Computed values

WC-type molybdenum mononitride
functional: PBE
volume per atom: 10.2 Å3/atom
experimental value: MoN (P63mc): volume = 10.01 Å³/atom (diffraction)

ordered CuIn0.5Ga0.5O2 in P-3m1, #164, strained +3.38% in shear between [1-100] and [0001]
functional: LDA
calculated minimum direct band gap: 0.995 eV